Compound; Symmetry; System; Functional; Result; experiment
TiWCo3; Cc; -; PET-OMat-S (machine-learned potential); bulk modulus K 217 GPa; -
CO2 phase I; -; -; r2SCAN+D3(BJ); V/N 13.8 Å3/atom; volume 14.82 Å³/atom (150 K, diffraction)
K2TiN2; P-3m1; -; rev-vdW-DF2; DOS within ~0.2 eV of E_F 0.457 states/eV per atom; -
BaSr2Ti3O9; P4/mmm; +3% (100) biaxial strain; DFT-PBEsol; V/N 12.6 Å3/atom; -
AuSnP; C2; -; DFT (r2SCAN); ΔH_f -0.12 eV per atom; -
KFeO3; Pm-3m; parallel (FM) spin order; hybrid DFT (HSE06); "DOS within ~0.4 eV of E_F 0.269 states/eV per atom; spin polarization around the Fermi energy -54.58 %; largest single-site spin moment (m_max) 3.173 Bohr magnetons"; -
Fr8Pd4Bi3Sb; Imm2; -; DFT (r2SCAN); "volumetric mass density 6.826 g/cm³; mean nearest-neighbour (NN) spacing 3.142 angstrom; lattice constant a 12.25 angstrom; cell parameter along the b axis 14.71 angstrom; cell parameter along the c axis 7.987 angstrom; mean distance d_avg of the 2 nearest atoms from the Bi site 2.662 angstrom"; -
VHfNbS6; R3; -; r2SCAN+D3(BJ); "DOS within ~0.2 eV of E_F 0.399 states/eV per atom; spin polarization around the Fermi energy 91.76 %; largest single-site spin moment (m_max) 1.540 Bohr magnetons"; -